HISS predicts that As2 Mo1 (space group C2/m) (+0.8% biaxial strain in the (001) plane) has a calculated band gap of 0.0 eV. In experiments on unstrained As2 Mo1 (C2/m), the band gap is 0 eV (a metal, no gap). HSE gives Al1 Hf1 Zr1 (space group P63/mmc) a volume of 20 Å³/atom. optB88-vdW predicts that rhombohedral graphite (C) (at 4.5 GPa) has a lowest optical phonon at the zone centre (negative if imaginary) of 849.7 cm⁻¹. MS0 predicts that Lu1 Nb1 O4 (space group C2/m) has a calculated band gap of 3.8 eV. r²SCAN predicts that Ag2 Au1 Cu1 (space group P4/mmm) has a formation energy of 0.0 eV/atom. mBEEF gives Nb3Rh (space group Pm-3n) a volume of 17 Å³/atom. In experiments on Nb3Rh (Pm-3n), the volume is 16.73 Å³/atom (diffraction). r²SCAN gives C1 Mo1 Nb1 Ru1 (space group P-6m2) a volume of 13 Å³/atom. revTPSS gives TiSnTaSe6 (space group P3m1) (-1% biaxial strain in the (10-10) plane) a density of states within about 0.2 eV of the Fermi level of 0.337 states/eV per atom. PET-MAD-S 1.6 (machine-learned potential) gives O1 Ti3 (space group R-3c) a volume of 14 Å³/atom. As measured, O1 Ti3 (P-31c) has a volume of 13.72 Å³/atom (diffraction). r2SCAN+SOC predicts that alpha-O (at 4.5 GPa) has a largest spin moment on one atom of 0.833 μB and a largest orbital moment on one atom, in size of 0.001 μB. LDA gives Al3 Mo2 Pt1 W2 (space group Cmm2) a density of states within about 0.2 eV of the Fermi level of 0.642 states/eV per atom. LDA gives Hg1 Se2 Zn1 (space group P-4m2) a volume of 25 Å³/atom. GGA-PBEsol predicts that Ba2 Ge1 O6 Si1 (space group P21) has an elastic Debye temperature of 313.6 K and a hole mass (harmonic mean over directions) of 5.000 m_e. r²SCAN predicts that Ga1 Mg1 Pd4 Zn2 (space group P4/mmm) has a formation energy of -0.6 eV/atom. GGA-PBEsol predicts that C3 Ca2 (space group Pnnm) has a mean electron effective mass of 0.70 m_e. WC predicts that CaPdAgGa (space group R3m) has a calculated band gap of 0.0 eV. TM predicts that Ir1 K1 Se2 (space group P-3m1) has a formation energy of -0.6 eV/atom. BLYP gives Ag1 F6 K1 Ti1 (space group P312) a lowest optical phonon at the zone centre (negative if imaginary) of 26.41 cm⁻¹. LDA predicts that Be1 Se1 Te1 Zn1 (space group P3m1) (at 0.5 GPa) has a volume of 21 Å³/atom. rVV10 gives cubic SrCl2 (-0.8% uniaxial strain along [110]) (remark: without LO-TO splitting) a highest zone-center phonon frequency of 187 cm-1. MGGAC predicts that YZrAl6 (space group P-6m2) has a density of states within about 0.2 eV of the Fermi level of 0.187 states/eV per atom. HSE predicts that Al4 Co3 Ru1 (space group P4/mmm) has a lowest optical phonon at the zone centre (negative if imaginary) of 122.7 cm⁻¹. r²SCAN gives C7 Si6 Ti1 (space group R3m) (remark: without LO-TO splitting) a highest zone-center phonon frequency of 931 cm-1. GGA-PBEsol gives Ag1 Au1 Zr2 (space group I4/mmm) a calculated band gap of 0.0 eV.